{"formula": "C18H12N4", "sg": "P-1", "case": "at 0.5 GPa", "xc": "HSE06+D3", "calculated band gap [eV]": 2.3}
{"formula": "CNaP", "sg": "Cm", "case": "at p = 0.5 GPa", "xc": "WC", "remark": "doubtful", "hole mass (harmonic mean over directions) [m_e]": 1.663}
{"formula": "CrHf₂Mn", "sg": "Fm3̄m", "xc": "SevenNet-l3i5 (machine-learned potential)", "shear modulus (Hill average) [GPa]": 14.99, "Young's modulus (Hill average) [GPa]": 43.50, "elastic constant C11 [GPa]": 197.8, "elastic constant C12 [GPa]": 123.4, "elastic constant C44 [GPa]": 7.28, "Poisson's ratio (Hill average)": 0.451}
{"formula": "AlMn₂", "sg": "I4/mmm", "case": "+0.5% (110) biaxial strain", "xc": "MACE-MPA-0 (machine-learned potential)", "energy relative to the unstrained cell [meV/atom]": 0.553, "mean in-plane stress, positive in tension [GPa]": 1.450}
{"formula": "Na₉PTe₃", "sg": "Pm3̄m", "xc": "PBEsol", "volume [Å³/atom]": 28}
{"formula": "SbTeY₂", "sg": "R3̄m", "xc": "PBEsol", "volume [Å³/atom]": 28}
{"formula": "B2 RuV", "case": "at p = 12 GPa", "experiment": "RuV (Pm-3m) at ambient pressure: volume 13.50 Å³/atom (diffraction)", "xc": "HISS", "volume [Å³/atom]": 13}
{"formula": "InSbF6", "sg": "C2/m", "xc": "HSE06", "remark": "doubtful: the cell may not be fully relaxed", "calculated band gap [eV]": 4.1}